Calculations on antifluorite Mg2Sn (space group Fm-3m) with r2SCAN yield a calculated bandgap of 0.20 eV. When it is measured, the band gap is 0.21 eV (antifluorite, 298 K).
Calculations on cubic Cs2NaYCl6 (space group Fm-3m) with LDA yield an effective mass of electrons of 1.49 m_e.
Calculations on β-MoB2 (biaxially strained by +1% in the (0001) plane) with PBEsol yield a calculated bandgap of 0.00 eV. In the lab, unstrained MoB2 (phase not stated) shows a band gap of 0 eV (a metal, no gap).
Calculations on rhombohedral CdCO3 (space group R-3c) (in the ZnCO3 lattice) with PBE yield a mh* (harmonic average over directions) of 1.407 m_e.
With PBEsol, we obtain for AuCu3-type ScIn3 (space group Pm-3m) (remark: without LO-TO splitting) a highest optical phonon frequency at Γ of 190 cm⁻¹.
Calculations on cubic SrHg (space group Pm-3m) with LDA yield a calculated bandgap of 0.00 eV.
Calculations on orthorhombic AlMo (space group Cmmm) with LDA yield a N(E) within ~0.2 eV of EF of 0.550 states/eV per atom and an average vF of 6.397 10⁵ m/s.
With PBEsol, we obtain for cubic ScAuGe (space group F-43m) (remark: without LO-TO splitting) a highest optical phonon frequency at Γ of 230 cm⁻¹.
With r2SCAN, we obtain for trigonal RuAl (space group P3m1) a calculated bandgap of 0.00 eV. When RuAl (Pm-3m) is measured, the band gap is 0 eV (metallic, no gap).
With r2SCAN, we obtain for rhombohedral GaBO3 (space group R-3c) (in the LuBO3 lattice) a calculated minimum direct band gap of 1.953 eV.
With HSE06, we obtain for omeiite (OsAs2) a calculated minimum direct band gap of 1.646 eV.
With r2SCAN, we obtain for orthorhombic ordered Zr0.25Hf0.75C (space group Pmmm) a formation energy per atom of -1.15 eV/atom.